Calculated properties

We ran PBE on hcp Fe [P63/mmc] (remark: doubtful) and found that its near-Fermi-level density of states (DOS, window half-width ≈ 0.2 eV) is 1.277 states/eV per atom and its mean Fermi speed is 3.592 10⁵ m/s.
When Co2Mg [P6_3/mmc] (FM spin arrangement) is calculated with LDA, the average volume per atom is 12.1 A^3/atom.
We ran MACE-MPA-0 (machine-learned potential) on O4Rb4Sn [P-1] ([100] axis strained uniaxially by +1%) and found that its average volume per atom is 24.0 A^3/atom. Experimentally, unstrained O4Rb4Sn (P-1) has a volume of 22.45 Å³/atom (293 K, diffraction).
When MoSi4Ti2V [Pmm2] is calculated with PET-OMat-S (machine-learned potential), the lowest Γ-point phonon frequency excluding acoustic modes (imaginary reported as negative) is 125.4 cm^-1.
We ran PBEsol on O4TaV [P-4m2] (under 4.5 GPa) and found that its unit-cell edge length a is 3.412 Å, its c-axis lattice parameter is 4.948 Å, its theoretical density is 8.530 g/cm3, its avg. NN distance rNN is 1.985 Å and its average V-site bond length (4 nearest neighbors) is 1.997 Å.
We ran PBE on CsBiF6 [R-3] (+1% biaxial strain in the (0001) plane) and found that its strain energy Es is -0.265 meV per atom and its average in-plane stress (σxx + σyy)/2 (tensile > 0) is 0.209 GPa.
We ran PBE on Sr2ZrRuO6 [I4/m] (+2% uniaxial strain along [001]) and found that its near-Fermi-level density of states (DOS, window half-width ≈ 0.2 eV) is 0.279 states/eV per atom, its spin polarisation near the Fermi level is -99.07 %, its largest single-site spin moment (m_max) is 1.409 μ_B, its strain energy Es is 4.240 meV per atom and its longitudinal stress in uniaxial tension (+) or compression (−) is 4.995 GPa.
When tetragonal O3PbTi is calculated with LDA (remark: doubtful: it includes the strain energy of another functional's geometry), the relative energy vs. the Pm-3m polymorph is -10.36 meV per atom.
When AuTe2I [Pmma] (+4.5% shear strain between [010] and [100]) is calculated with PBEsol (remark: doubtful), the near-Fermi-level density of states (DOS, window half-width ≈ 0.2 eV) is 0.119 states/eV per atom.
When AlH3 [R-3c] is calculated with PBE, the C33 is 110.8 GPa and the C44 is 49.81 GPa.
When Al5Cu3Mn3Zn [P4mm] (+1.6% strain along [100], no Poisson relaxation) is calculated with PBEsol, the near-Fermi-level density of states (DOS, window half-width ≈ 0.4 eV) is 0.459 states/eV per atom, the spin polarisation near the Fermi level is -21.23 %, the largest single-site spin moment (m_max) is 2.331 μ_B, the strain energy Es is 2.201 meV per atom and the longitudinal stress in uniaxial tension (+) or compression (−) is 3.550 GPa.
We ran LDA on MnSeTe3Zn3 [Amm2] and found that its net magnetic moment μ is 0.62 Bohr magnetons per atom.
When Ag2AuRu [Pmm2] is calculated with PET-OMat-S (machine-learned potential), the bulk modulus B is 136 GPa.
When cubic perovskite HfO3Sr (under 3 GPa) is calculated with PBEsol, the average volume per atom is 13.5 A^3/atom.
We ran PBEsol on BCr [Cmcm] ((001) biaxial strain, ε∥ = +1.6%, ε⊥ = 0) and found that its near-Fermi-level density of states (DOS, window half-width ≈ 0.2 eV) is 0.710 states/eV per atom, its mean Fermi speed is 3.247 10⁵ m/s, its strain energy Es is 9.600 meV per atom and its average in-plane stress (σxx + σyy)/2 (tensile > 0) is 11.46 GPa.
We ran PET-OMAD-S (machine-learned potential) on Al3As2P [Imm2] and found that its bulk modulus B is 72 GPa.
We ran PET-OMat-S (machine-learned potential) on Hg4SSe3 [P3m1] and found that its lowest Γ-point phonon frequency excluding acoustic modes (imaginary reported as negative) is 21.45 cm^-1.
We ran PET-MAD-S 1.6 (machine-learned potential) on rock-salt BN (remark: doubtful: it includes the strain energy of another functional's geometry) and found that its ΔEf is 0.52 eV/atom. In experiments on BN (phase not stated), the formation enthalpy is -254.4 kJ/mol (298 K).
We ran PBEsol on Br3Cl3Rb2Te [R3m] ([11-20] axis strained uniaxially by +3%) and found that its strain energy Es is 1.147 meV per atom, its longitudinal stress in uniaxial tension (+) or compression (−) is 0.392 GPa and its harmonic mean of the directional hole effective masses is 1.809 m_e.
When WTaC2 [P4/mmm] (on the lattice of NbTaC2) is calculated with PBE, the Debye temperature derived from elastic moduli is 529.1 K.
We ran revPBE+D3 on Cd4HgMg3Se8 [Pm] (biaxial ε∥ = -2%, (010) plane) and found that its harmonic mean of the directional hole effective masses is 0.376 m_e, its strain energy Es is 2.014 meV per atom and its average in-plane stress (σxx + σyy)/2 (tensile > 0) is -0.549 GPa.
When GaBP2 [P3m1] is calculated with PET-OMAD-S (machine-learned potential) (remark: without LO-TO splitting), the highest Γ-point phonon frequency is 716 cm^-1.
When Sn2Cd2SSe3 [Pm] (on the lattice of Sn2Ge2SSe3) is calculated with rev-vdW-DF2, the near-Fermi-level density of states (DOS, window half-width ≈ 0.2 eV) is 0.086 states/eV per atom.
When Sn3Ge4Si3 [Cm] is calculated with PBE, the shortest Sn–neighbor distance in the first coordination shell is 2.593 Å and the longest Sn bond length in the first coordination shell is 2.679 Å.